{"compound": "LiSrPrTeO6", "space_group": "Cm", "method": "DFT (r2SCAN)", "volume [Å³/atom]": 12.3}
{"compound": "Ag6TlTe2", "space_group": "P4/mmm", "method": "DFT (r2SCAN)", "volume [Å³/atom]": 23.9}
{"compound": "Bi2SnTe4", "space_group": "R-3m", "method": "r2SCAN+rVV10", "volume [Å³/atom]": 34.0}
{"compound": "MgFeIr", "space_group": "P4/nmm", "method": "DFT (r2SCAN)", "volume [Å³/atom]": 15.1}
{"compound": "Ta3As", "space_group": "P42/nbc", "system": "no spin", "observed": "Ta3As (C2/c): volume 17.00 Å³/atom (diffraction)", "method": "DFT (r2SCAN)", "volume [Å³/atom]": 17.1}
{"compound": "Ca8In15SbO32", "space_group": "R-3m", "system": "no spin", "method": "r2SCANh", "volume [Å³/atom]": 14.3}
{"compound": "Sc5BS4", "space_group": "I4/m", "method": "DFT (r2SCAN)", "volume [Å³/atom]": 17.3}
{"compound": "MnPd6Bi", "space_group": "P4/mmm", "method": "DFT (r2SCAN)", "volume [Å³/atom]": 16.0}
{"compound": "Mo36CuGa18C18", "space_group": "Amm2", "system": "no spin", "method": "DFT (r2SCAN)", "volume [Å³/atom]": 13.2}
{"compound": "Ac2InTe", "space_group": "Fm-3m", "method": "r2SCAN+rVV10", "volume [Å³/atom]": 34.4}
{"compound": "Tl6Te3S", "space_group": "C2/m", "method": "DFT (r2SCAN)", "volume [Å³/atom]": 33.7}
{"compound": "CaSb2Te4", "space_group": "R-3m", "method": "r2SCAN+rVV10", "volume [Å³/atom]": 32.9}